Computed values

formula, symmetry, system, theory, computed band gap [eV], measured
(001)-oriented O2Sn surface, No. 227, t_film = 4.5 Å, GGA-PBEsol, 1.37, "bulk O2Sn (tetragonal, P42/mnm): band gap = 3.6 eV"
Ta2W, -, "(001) film, about 10 Å thick", GGA-PBEsol, 0.00, -
Co2ScZn, No. 63, -, optB88-vdW, 0.00, -
BaLu2O5Sr2Te, No. 107, -, GGA-PBEsol, 2.25, -
(10-10)-oriented Se3Sn2Sr surface, No. 164, t_film = 3.7 Å, HSEsol, 1.03, -
(11-20)-oriented BiKSe2 surface, No. 160, t_film = 4.2 Å, r²SCAN, 2.44, "BiKSe2 (R-3m): optical gap = 1.09 eV (at room temperature, by diffuse reflectance, on a powder)"
Tl2PtBr4, P4/mmm, -, HSE, 2.33, -
NbS2Se2Sn, No. 2, -, DFT-LDA, 0.00, -
AlAuTi, -, "film with its surfaces parallel to the (11-20) planes, ~11 Å thick, outermost Al replaced by Ga", HISS, 0.00, -
ordered Sn0.5Ge0.5, No. 8, -, AM05, 0.00, -
CuInSe3Sr, No. 11, -, DFT-LDA, 0.00, -
AgAuBaSe4Sn, No. 5, -, PBE0, 1.92, -
Co2Ni8PdPt, No. 12, -, HSE, 0.00, -
BaSrZnSeO6, F-43m, -, HSEsol, 1.80, -
InSiTe3, No. 162, "freestanding sheet, 1 layer thick", evGW0@r²SCAN, 2.08, -
Pb4SSe4Sn, No. 87, -, revTPSS, 0.18, -
(11-20)-oriented ordered Mg0.25Cd0.75Se0.25Te0.75 surface, No. 156, t_film = 11.3 Å, HSE, 2.29, -
(100)-oriented BiIn3Se surface, No. 11, t_film = 6.5 Å, PBEsol+D3(BJ), 0.00, -
O4SiTi, No. 109, -, TASK, 2.59, -
Ba3Ag2Sn2, -, "(001) film, about 8 Å thick (on the ordered crystal's own axes), with Si for the outermost Sn", HSE, 0.00, -
ZrF4, P21/c, "(001) surface, 7.7 Å film", HSE, 7.16, -
MoRu2Ni, Imm2, "(100) surface, 6.8 Å film", HSE, 0.00, -
Ti2AgAl3, Cmmm, "(010) surface, 12.4 Å film", DFT-LDA, 0.00, -
(110)-oriented B2 NpTe surface, -, t_film = 7.8 Å, r²SCAN, 0.00, -